Computed values

In₄Ga₃As₇ (P1), neutral In monovacancy (site 4 of 4), vs. pure elements, 28 atoms/cell / PBEsol+D3(BJ) (remark: doubtful: it includes the strain energy of another functional's geometry) / E_form: 3.35 eV
NiAs-type NbS, N on the S site, on 1 of 18 sublattice sites / PET-MAD-S 1.6 (machine-learned potential) / substitution energy E_sub: 0.66 eV
MgSc₂ZrO (P2/m) / DFT-r2SCAN / DOS within ~0.4 eV of EF: 0.617 states/eV per atom
LiFeTi2O6 (R3), neutral O vacancy (site 1 of 2), 40-atom cell / DFT-PBEsol (remark: not the ground state) / total magnetic moment per cell: 18 μB / max. atomic spin moment ms: 3.702 μB
Ca₂MgPd₃As₄ (P4̄m2), Au on the Pd site (4-fold site), on 1 of 12 sublattice sites / DFT-r2SCAN / substitution energy E_sub: 0.49 eV
Sr₂Pd₆BSi (R3̄m), Ba on the Sr site, on 1 of 8 sublattice sites / DFT-r2SCAN / substitution energy E_sub: 0.34 eV
BaSrTiSnO₆ (F4̄3m) / mBJ / conduction-band effective mass: 0.48 m_e
TiCu4 (I4/m), Mg substituting for Ti, 1 in 6 / DFT-PBEsol (remark: doubtful: it relaxed to a cell whose proportions differ from the given one's by over 8%) / substitution energy E_sub: 0.07 eV
CuNbO3 (P-1), Ag substituting for Cu, 1 in 6 / DSH / computed maximum bandgap in the neighbourhood of the Fermi energy: 2.983 eV / computed energy gap between occupied and unoccupied states: 2.983 eV [lab value: undoped CuNbO3 (C2/m): band gap = 2.0 eV]
U3Si2C2 (I4/mmm) / rVV10 / DOS within ~0.4 eV of EF: 1.425 states/eV per atom / electron spin polarization in an energy window around EF: 46.06 % / max. atomic spin moment ms: 1.315 μB
Ti₂W₄CN₅ (P3m1), B on the C site, on 1 of 4 sublattice sites / r2SCAN+SOC / DOS within ~0.4 eV of EF: 0.424 states/eV per atom
CsCuSe₄ (P2₁2₁2₁), neutral native Cu interstitial, vs. pure elements, 48 atoms/cell / DFT-r2SCAN (remark: doubtful) / E_form: 0.65 eV